crystal	space group	case	functional	remark	mean electron effective mass [m_e]	measured
zinc-blende InP	F-43m	+1.2% uniaxial strain along [111]	PBE+D3(BJ)	-	0.05	unstrained InP (F-43m): electron mass = 0.077 m_e (at Γ)
GaBNP	P3m1	+3% biaxial strain in the (0001) plane, other dimensions held	GGA-PBEsol	doubtful: the gap is so narrow that the bands may be inverted	0.22	-
InGaAlP3	Imm2, no. 44	-	GGA-PBE	-	0.13	-
carobbiite (potassium fluoride)	-	-	PBEsol+D3	-	0.54	-
calcia	-	+1.6% uniaxial strain along [111], other dimensions held	rev-vdW-DF2	-	0.56	unstrained CaO (phase not stated): electron mass = 0.5 m_e (700 K, Hall mobility)
wurtzite ZnO	P63mc	-	GGA-PBEsol	-	0.14	electron mass = 0.24 mₑ
Mg4H5F3	Imm2	-	PBE+D3(BJ)	-	0.53	-
MgZnSe2	P3m1, no. 156	-	GGA-PBE	-	0.13	-
Na2HgSe2	I4/mmm	-	GGA-PBEsol	-	0.26	-
otavite (cadmium carbonate)	R-3c, no. 167	-	MS2	-	0.56	-
Na2HI	P4/mmm, no. 123	-	GGA-PBEsol	doubtful	0.41	-
lithium fluoride	-	+1.5% uniaxial strain along [001]	r²SCAN	-	0.89	-